According to HSE06, Cs3ZnH5 [I4/mcm, #140] has a theoretical widest band gap in the vicinity of the Fermi level of 3.704 eV and a theoretical HOMO-LUMO energy gap ΔEHL of 3.704 eV. According to revM06, a silicon atom occupying a tin lattice site (SiSn) in wurtz-stannite Ag2CdSnS4 (site fraction 1/4) has a theoretical widest band gap in the vicinity of the Fermi level of 3.118 eV and a theoretical HOMO-LUMO energy gap ΔEHL of 3.118 eV. According to N12-SX, a titanium atom occupying an aluminum lattice site (TiAl) (site 3 of 5) in InAl5Sb6 [Pm, #6] (site fraction 1/10) has a theoretical widest band gap in the vicinity of the Fermi level of 1.178 eV, a theoretical HOMO-LUMO energy gap ΔEHL of 1.178 eV, a total magnetization of the cell of 1 Bohr magnetons and a largest on-site spin moment of 0.859 Bohr magnetons. At the r²SCAN level, a mercury atom occupying an aluminum lattice site (HgAl) in LiAlSi2O6 [C222, #21] (site fraction 1/4) shows a theoretical widest band gap in the vicinity of the Fermi level of 3.878 eV and a theoretical HOMO-LUMO energy gap ΔEHL of 0.310 eV. According to mBEEF, MgLa2GeO6 [R-3, #148] has a theoretical widest band gap in the vicinity of the Fermi level of 4.886 eV and a theoretical HOMO-LUMO energy gap ΔEHL of 4.886 eV. According to PBEsol, a fluorine atom occupying an oxygen lattice site (FO) (site 2 of 2) in a sheet of CoSb2O3Br2 (site fraction 1/12) (remark: not the ground state) has a theoretical widest band gap in the vicinity of the Fermi level of 0.452 eV and a theoretical HOMO-LUMO energy gap ΔEHL of 0.000 eV. At the LDA level, a scandium atom occupying a cadmium lattice site (ScCd) in cadmium diarsenide [I4122, #98] (site fraction 1/8) shows a theoretical widest band gap in the vicinity of the Fermi level of 0.215 eV and a theoretical HOMO-LUMO energy gap ΔEHL of 0.000 eV. Experiment gives undoped CdAs2 (I4122) a band gap of 1.0 eV (approximate value, crystalline). At the rev-vdW-DF2 level, an iron atom occupying a molybdenum lattice site (FeMo) (site 2 of 2) in a sheet of Nb2WMo2S10 (site fraction 1/4) shows a theoretical widest band gap in the vicinity of the Fermi level of 0.358 eV and a theoretical HOMO-LUMO energy gap ΔEHL of 0.000 eV. According to M05, a neutral aluminum monovacancy (VAl) (next to 4 P) in GaAl3P3Sb [P3m1, #156] (32-atom supercell) (remark: doubtful: the run may have ended in a false, metastable or unconverged electronic or spin state) has a theoretical widest band gap in the vicinity of the Fermi level of 0.590 eV, a total magnetization of the cell of 0.500 Bohr magnetons and a largest on-site spin moment of 0.101 Bohr magnetons. According to LDA, a bromine atom occupying a sulfur lattice site (BrS) (site 1 of 4) in Cd5ZnS4Se2 [P1, #1] (site fraction 1/8) has a theoretical widest band gap in the vicinity of the Fermi level of 0.613 eV and a theoretical HOMO-LUMO energy gap ΔEHL of 0.000 eV. According to HSE06, a hafnium atom occupying a vanadium lattice site (Hf_V) in zircon scandium orthovanadate (site fraction 1/8) has a theoretical widest band gap in the vicinity of the Fermi level of 3.717 eV, a theoretical HOMO-LUMO energy gap ΔEHL of 0.416 eV, a total magnetization of the cell of 1 Bohr magnetons and a largest on-site spin moment of 0.202 Bohr magnetons. Experiment gives undoped ScVO4 (I41/amd) an optical gap of 3.49 eV (77 K, lowest band of the luminescence excitation spectrum). At the HSE06 level, Al4P3As [I-42m, #121] shows a theoretical widest band gap in the vicinity of the Fermi level of 2.099 eV and a theoretical HOMO-LUMO energy gap ΔEHL of 2.099 eV. At the DD-r²SCANH level, a sodium atom occupying a tantalum lattice site (NaTa) in M'-yttrium orthotantalate (x_Na = 12.5%) (remark: doubtful) shows a theoretical widest band gap in the vicinity of the Fermi level of 3.499 eV. In experiments on YTaO4 (P2/c), the optical gap is 5.1 eV (at an unstated temperature, from absorption and luminescence, on a powder). According to HSE06, an aluminum atom occupying a cadmium lattice site (AlCd) (site 2 of 2) in Mg2CdZnS4 [P3m1, #156] (site fraction 1/6) has a theoretical widest band gap in the vicinity of the Fermi level of 2.317 eV and a theoretical HOMO-LUMO energy gap ΔEHL of 0.000 eV. According to r²SCAN, In3GaAl3N7 [Cm, #8] has a theoretical widest band gap in the vicinity of the Fermi level of 1.341 eV and a theoretical HOMO-LUMO energy gap ΔEHL of 1.341 eV. According to GW (G₀W₀@r²SCAN), a selenium atom occupying an oxygen lattice site (SeO) in Cs2IrOCl5 [Cmcm, #63] (site fraction 1/4) has a theoretical widest band gap in the vicinity of the Fermi level of 2.693 eV and a theoretical HOMO-LUMO energy gap ΔEHL of 2.693 eV. At the HSE06 level, In3Ga3P4As2 [P1, #1] shows a theoretical widest band gap in the vicinity of the Fermi level of 0.895 eV and a theoretical HOMO-LUMO energy gap ΔEHL of 0.895 eV. At the evGW@r²SCAN level, a neutral oxygen monovacancy (VO) (site 1 of 3) in BiTeO3I [P21/c, #14] (24-atom supercell) shows a theoretical widest band gap in the vicinity of the Fermi level of 3.195 eV and a theoretical HOMO-LUMO energy gap ΔEHL of 3.195 eV. At the HSE06 level, InAlSb2 [Pm, #6] shows a theoretical widest band gap in the vicinity of the Fermi level of 1.207 eV and a theoretical HOMO-LUMO energy gap ΔEHL of 1.207 eV. According to r²SCAN0, a carbon atom occupying a sulfur lattice site (CS) (site 1 of 3) in AgCu2PS4 [Pmn21, #31] (site fraction 1/16) (remark: doubtful) has a theoretical widest band gap in the vicinity of the Fermi level of 1.812 eV. According to DD-RSH-CAM, M-yttrium orthoniobate has a theoretical widest band gap in the vicinity of the Fermi level of 6.282 eV and a theoretical HOMO-LUMO energy gap ΔEHL of 6.282 eV. Experiment gives it a band gap of 4.1 eV (powder, absorption edge and luminescence excitation). At the vdW-DF3-opt1 level, wurtzite-derived beryllium silicon nitride shows a theoretical widest band gap in the vicinity of the Fermi level of 5.167 eV and a theoretical HOMO-LUMO energy gap ΔEHL of 5.167 eV. At the DD-r²SCANH level, MgZn7O8 [R3m, #160] shows a theoretical widest band gap in the vicinity of the Fermi level of 3.470 eV and a theoretical HOMO-LUMO energy gap ΔEHL of 3.470 eV. At the optB88-vdW level, Te substituting for Br (site 3 of 3) in Sc2H2ClBr3 [P3m1] (1 in 12) (remark: doubtful: the moment doesn't fit the electron count, so bands are partly filled on this k-mesh) shows a theoretical widest band gap in the vicinity of the Fermi level of 1.983 eV and a theoretical HOMO-LUMO energy gap ΔEHL of 0.000 eV.